DFT results

WAl8 [I4/mmm]
functional: HSE06
remark: without LO-TO splitting
highest optical phonon frequency at Γ: 338 cm^-1

ScPt6Ag [P4/mmm, no. 123]
functional: HSE06
remark: without LO-TO splitting
highest optical phonon frequency at Γ: 248 cm^-1

NiAu5Ag2 [I4/mmm, no. 139]
functional: PBEsol
remark: without LO-TO splitting
highest optical phonon frequency at Γ: 172 cm^-1

ZrTe3Se [Ama2, no. 40]
functional: SevenNet-l3i5 (machine-learned potential)
remark: without LO-TO splitting
highest optical phonon frequency at Γ: 181 cm^-1

HfRh4Ag2Si [P4/mmm, no. 123]
functional: PBEsol
remark: without LO-TO splitting
highest optical phonon frequency at Γ: 267 cm^-1

V3Cr2 [I4/mmm, no. 139]
functional: SevenNet-l3i5 (machine-learned potential)
remark: without LO-TO splitting
highest optical phonon frequency at Γ: 263 cm^-1

WNiGa [Cmmm]
functional: SevenNet-l3i5 (machine-learned potential)
remark: doubtful: it relaxed to a cell whose proportions differ from the given one's by over 8%; without LO-TO splitting
highest optical phonon frequency at Γ: 240 cm^-1

NbAg8 [I4/mmm, no. 139]
functional: SevenNet-0 (machine-learned potential)
remark: without LO-TO splitting
highest optical phonon frequency at Γ: 167 cm^-1

Ca5In [C2/m, no. 12]
functional: PET-OMat-S (machine-learned potential)
remark: without LO-TO splitting
highest optical phonon frequency at Γ: 163 cm^-1

MnFe4Co2Pd [I4/mmm, no. 139]
functional: rVV10
remark: without LO-TO splitting
highest optical phonon frequency at Γ: 311 cm^-1

Cu3S2Se [R3m, no. 160]
functional: N12
remark: without LO-TO splitting
highest optical phonon frequency at Γ: 325 cm^-1

MnInSi [Pnma, no. 62]
functional: MACE-MPA-0 (machine-learned potential)
remark: doubtful: it relaxed to a cell whose proportions differ from the given one's by over 8%; without LO-TO splitting
highest optical phonon frequency at Γ: 328 cm^-1

Ta4ZnTlC2 [P-6m2, no. 187]
functional: PET-OMAD-S (machine-learned potential)
remark: without LO-TO splitting
highest optical phonon frequency at Γ: 685 cm^-1

HfVCo2B6 [C2/m, no. 12]
functional: MACE-MPA-0 (machine-learned potential)
remark: without LO-TO splitting
highest optical phonon frequency at Γ: 896 cm^-1

CBr2OS [P21/c, no. 14]
functional: SevenNet-l3i5+D3(BJ) (machine-learned potential)
remark: doubtful: it relaxed to a cell whose proportions differ from the given one's by over 8%; without LO-TO splitting
highest optical phonon frequency at Γ: 1780 cm^-1

B5PAs3Sb [R3m]
functional: MACE-MPA-0 (machine-learned potential)
remark: without LO-TO splitting
highest optical phonon frequency at Γ: 577 cm^-1

alpha-NbO2 [I41/a], +1.2% shear strain between [001] and [110]
functional: r2SCAN
remark: without LO-TO splitting
highest optical phonon frequency at Γ: 777 cm^-1

Fe2Ir4Pt3 [C2/m, no. 12]
functional: PET-OMat-S (machine-learned potential)
remark: not the ground state; without LO-TO splitting
highest optical phonon frequency at Γ: 210 cm^-1

CrMoN2 [P-3m1]
functional: PET-OMat-S (machine-learned potential)
remark: without LO-TO splitting
highest optical phonon frequency at Γ: 604 cm^-1

Ba2LuBiO6 [C2/m, no. 12]
functional: MACE-MPA-0 (machine-learned potential)
remark: without LO-TO splitting
highest optical phonon frequency at Γ: 671 cm^-1

CI5NS2 [P-1, no. 2]
functional: PET-MAD-S 1.6+D3(BJ) (machine-learned potential)
remark: doubtful: it relaxed to a cell whose proportions differ from the given one's by over 8%; without LO-TO splitting
highest optical phonon frequency at Γ: 1891 cm^-1

Ruddlesden-Popper strontium orthotitanate, (001) biaxial strain, ε = +1%
functional: PBEsol
remark: without LO-TO splitting
highest optical phonon frequency at Γ: 566 cm^-1
experiment: unstrained Sr2TiO4 (I4/mmm): highest zone-centre phonon 578 cm⁻¹ (powder, Raman)

CrAl4 [I4/m, no. 87]
functional: r2SCAN
remark: doubtful: it relaxed to a cell whose proportions differ from the given one's by over 8%; without LO-TO splitting
highest optical phonon frequency at Γ: 348 cm^-1

Ca2SbI [P3m1, no. 156]
functional: LDA
remark: without LO-TO splitting
highest optical phonon frequency at Γ: 222 cm^-1

RbCdCO3H [P-6m2, no. 187]
functional: PBEsol
remark: without LO-TO splitting
highest optical phonon frequency at Γ: 1435 cm^-1

Nb3HfO8 [Pmmm, no. 47]
functional: MACE-MPA-0 (machine-learned potential)
remark: without LO-TO splitting
highest optical phonon frequency at Γ: 627 cm^-1

CaPtP6 [C2/m, no. 12]
functional: PET-OMat-S (machine-learned potential)
remark: without LO-TO splitting
highest optical phonon frequency at Γ: 471 cm^-1

Sc2Ir3PdSi4 [P-4m2, no. 115]
functional: PBEsol
remark: without LO-TO splitting
highest optical phonon frequency at Γ: 492 cm^-1

FeSn2C6P6 [P-31m]
functional: r2SCAN+rVV10
remark: without LO-TO splitting
highest optical phonon frequency at Γ: 1282 cm^-1

C6H11F6N2P [P21/c, no. 14], at 2 GPa
functional: rVV10
remark: without LO-TO splitting
highest optical phonon frequency at Γ: 3264 cm^-1

Y3Pd2Mg7 [R-3m, no. 166]
functional: MACE-MPA-0 (machine-learned potential)
remark: without LO-TO splitting
highest optical phonon frequency at Γ: 325 cm^-1

NbIr2Al6 [Fmmm, no. 69]
functional: MACE-MPA-0 (machine-learned potential)
remark: without LO-TO splitting
highest optical phonon frequency at Γ: 380 cm^-1